ScBN2 (Cmm2), on the lattice of AlBN2 by DFT-LDA => calculated band gap 0.00 eV
TiReSSe3 (P3m1, no. 156) by DFT-LDA => net magnetic moment 0.00 μB per atom
ordered Sb2Te1.5Se1.5 (Cm, no. 8), -1.5% biaxial strain parallel to (001) by PET-OMAD-S (machine-learned potential) => volume 28.5 Å³ per atom
ceria (cerium(IV) oxide) (Fm-3m, no. 225) by SevenNet-0 (machine-learned potential) (remark: without LO-TO splitting) => highest zone-center phonon frequency 410 cm⁻¹ [measured: highest zone-centre phonon = 464 cm⁻¹ (cubic fluorite, ceramic, 300 K, Raman scattering)]